First-principles data

cubic cobalt diselenide [Pa3̄, cubic] | BLYP | longitudinal sound velocity: 4.48 km s⁻¹ | shear-wave speed: 2.60 km s⁻¹ | TD: 326 K [observed: Debye temperature = 345 K (calorimetric, low-temperature specific heat)]
diamond cubic Si [Fd-3m] | r²SCAN | longitudinal sound velocity: 9.05 km s⁻¹ | shear-wave speed: 5.47 km s⁻¹ | TD: 659 K [observed: longitudinal speed of sound = 8.43 km/s (approximate), transverse speed of sound = 5.34 km/s, Debye temperature = 636 K (calorimetric, near 0 K, from T^3 law)]
LaNi₁₂B₆ [Cmc2₁, orthorhombic] | r2SCAN+D4 | longitudinal sound velocity: 6.65 km s⁻¹ | shear-wave speed: 3.63 km s⁻¹ | TD: 558 K
chalcopyrite zinc germanium diarsenide | rVV10 | longitudinal sound velocity: 4.56 km s⁻¹ | shear-wave speed: 2.64 km s⁻¹ | TD: 300 K [observed: transverse speed of sound = 2.73 km/s, Debye temperature = 263 K (from elastic constants)]
tiemannite (mercury(II) selenide) | PBEsol | longitudinal sound velocity: 2.96 km s⁻¹ | shear-wave speed: 1.34 km s⁻¹ | TD: 144 K [observed: Debye temperature = 151 K (from elastic constants, 10 MHz pulse-echo elastic constants)]
alpha-potassium lutetium double tungstate | optB88-vdW | longitudinal sound velocity: 4.50 km s⁻¹ | shear-wave speed: 2.25 km s⁻¹ | TD: 312 K [observed: Debye temperature = 303 K (calorimetric, T^3 term of the low-temperature heat capacity)]
matlockite-type barium chlorofluoride | BEEF-vdW | longitudinal sound velocity: 3.73 km s⁻¹ | shear-wave speed: 2.02 km s⁻¹ | TD: 230 K
chalcopyrite silver gallium disulfide | optB88-vdW | longitudinal sound velocity: 4.37 km s⁻¹ | shear-wave speed: 1.99 km s⁻¹ | TD: 236 K [observed: Debye temperature = 255 K]
B33 ZrNi [Cmcm, orthorhombic] | PBE | longitudinal sound velocity: 5.04 km s⁻¹ | shear-wave speed: 2.23 km s⁻¹ | TD: 287 K [observed: Debye temperature = 270 K (CrB type)]
Y₃Al₅O₁₂ garnet | PBEsol | longitudinal sound velocity: 8.39 km s⁻¹ | shear-wave speed: 4.82 km s⁻¹ | TD: 721 K [observed: longitudinal speed of sound = 8.6 km/s (garnet, single crystal), transverse speed of sound = 5.03 km/s (garnet, single crystal), Debye temperature = 750 K (single crystal)]
double perovskite barium nickel tungstate | PBE+D3 | longitudinal sound velocity: 5.44 km s⁻¹ | shear-wave speed: 3.01 km s⁻¹ | TD: 421 K
huntite-type yttrium aluminium borate | revPBE | longitudinal sound velocity: 8.94 km s⁻¹ | shear-wave speed: 4.79 km s⁻¹ | TD: 745 K [observed: Debye temperature = 820 K (calorimetric, approximate value, from 1.5-25 K data, specific heat)]
γ-CuI [F-43m] | r2SCAN+D3 | longitudinal sound velocity: 3.39 km s⁻¹ | shear-wave speed: 1.63 km s⁻¹ | TD: 180 K [observed: longitudinal speed of sound = 2.797 km/s (zincblende, single crystal, 300 K, Hill average of single-crystal constants, ultrasonic pulse), Debye temperature = 181 K (zincblende)]
antifluorite dimagnesium silicide | LAK | longitudinal sound velocity: 8.18 km s⁻¹ | shear-wave speed: 5.23 km s⁻¹ | TD: 620 K [observed: Debye temperature = 398 K]
monoclinic GaTe [C2/m] | vdW-DF2 | longitudinal sound velocity: 2.63 km s⁻¹ | shear-wave speed: 1.51 km s⁻¹ | TD: 145 K [observed: Debye temperature = 158 K (monoclinic)]
YCo3B2 [P6/mmm] | optB86b-vdW | longitudinal sound velocity: 7.22 km s⁻¹ | shear-wave speed: 4.16 km s⁻¹ | TD: 622 K [observed: Debye temperature = 573 K (calorimetric, specific heat)]
YbIn3 [Pm-3m] | AM05 | longitudinal sound velocity: 3.28 km s⁻¹ | shear-wave speed: 1.95 km s⁻¹ | TD: 223 K
bcc elemental iron [Im3̄m, cubic] | revPBE | longitudinal sound velocity: 5.94 km s⁻¹ | shear-wave speed: 3.10 km s⁻¹ | TD: 454 K [observed: longitudinal speed of sound = 5920 m/s (acoustic wave velocities), transverse speed of sound = 3.24 km/s (polycrystal, 295 K), Debye temperature = 470 K (α, bulk)]
potassium metatantalate (KTaO₃) [Pm3̄m, cubic] | AM05 | longitudinal sound velocity: 7.28 km s⁻¹ | shear-wave speed: 4.28 km s⁻¹ | TD: 599 K [observed: Debye temperature = 594 K (cubic perovskite, from elastic constants, low-temperature limit)]
SmPd₂Al₃ [P6/mmm, hexagonal] | MS2 | longitudinal sound velocity: 5.49 km s⁻¹ | shear-wave speed: 3.07 km s⁻¹ | TD: 391 K
FeGa3 [P42/mnm] | rev-vdW-DF2 | longitudinal sound velocity: 5.30 km s⁻¹ | shear-wave speed: 3.12 km s⁻¹ | TD: 407 K [observed: Debye temperature = 382 K (single crystal, calorimetric, T^3 term of heat capacity below 3 K)]
Ni3Sn-type Sc₃In | optB86b-vdW | longitudinal sound velocity: 5.14 km s⁻¹ | shear-wave speed: 2.98 km s⁻¹ | TD: 348 K [observed: Debye temperature = 343 K (from elastic constants, sound velocity)]
NaV₂O₄ [C2/c, monoclinic] | rev-vdW-DF2 | longitudinal sound velocity: 6.22 km s⁻¹ | shear-wave speed: 3.29 km s⁻¹ | TD: 459 K
YNiSi₃ [Cmmm, orthorhombic] | vdW-DF3-opt2 | longitudinal sound velocity: 7.15 km s⁻¹ | shear-wave speed: 4.31 km s⁻¹ | TD: 559 K [observed: Debye temperature = 466 K (orthorhombic Cmmm, single crystal, calorimetric, thermal relaxation calorimetry)]
thallium gallium ditelluride (TlGaTe₂) [I4/mcm, tetragonal] | vdW-DF2 | longitudinal sound velocity: 2.33 km s⁻¹ | shear-wave speed: 1.26 km s⁻¹ | TD: 124 K [observed: Debye temperature = 155 K (TlSe type)]
lutecium (Lu) [P6₃/mmc, hexagonal] | optB86b-vdW | longitudinal sound velocity: 3.04 km s⁻¹ | shear-wave speed: 1.82 km s⁻¹ | TD: 198 K [observed: longitudinal speed of sound = 2.765 km/s (293 K), transverse speed of sound = 1.574 km/s (293 K), Debye temperature = 183.2 K (0 K, calorimetric)]
A15 triniobium germanide | rev-vdW-DF2 | longitudinal sound velocity: 5.52 km s⁻¹ | shear-wave speed: 2.66 km s⁻¹ | TD: 347 K [observed: longitudinal speed of sound = 5.78 km/s (300 K), transverse speed of sound = 2.9 km/s (300 K), Debye temperature = 302 K (calorimetric, crystalline, low-temperature limit)]
skutterudite cobalt triantimonide | vdW-DF2 | longitudinal sound velocity: 4.23 km s⁻¹ | shear-wave speed: 2.58 km s⁻¹ | TD: 284 K [observed: longitudinal speed of sound = 4.59 km/s, transverse speed of sound = 2.83 km/s (skutterudite, 298 K, 99% dense), Debye temperature = 307 K (skutterudite, 298 K, from elastic constants, 99.5% dense)]
CeCo₃B₂ [P6/mmm, hexagonal] | r2SCAN+rVV10 | longitudinal sound velocity: 6.66 km s⁻¹ | shear-wave speed: 3.87 km s⁻¹ | TD: 576 K [observed: Debye temperature = 505 K (calorimetric, T^3 term of low-temperature specific heat)]
Nb₂AlC MAX phase [P6₃/mmc, hexagonal] | vdW-DF3-opt2 | longitudinal sound velocity: 7.24 km s⁻¹ | shear-wave speed: 4.27 km s⁻¹ | TD: 576 K [observed: longitudinal speed of sound = 7165 m/s (211 MAX phase), transverse speed of sound = 4.306 km/s (polycrystal, ultrasonic speeds of sound), Debye temperature = 577 K (211 MAX phase, from elastic constants)]
hcp elemental ruthenium | vdW-DF2 | longitudinal sound velocity: 6.34 km s⁻¹ | shear-wave speed: 3.69 km s⁻¹ | TD: 496 K [observed: longitudinal speed of sound = 6.78 km/s (single crystal, 295 K), transverse speed of sound = 3740 m/s (hcp), Debye temperature = 600 K (hexagonal, approximate)]
LaAu₂Ge₂ [I4/mmm, tetragonal] | PBE | longitudinal sound velocity: 3.54 km s⁻¹ | shear-wave speed: 1.75 km s⁻¹ | TD: 210 K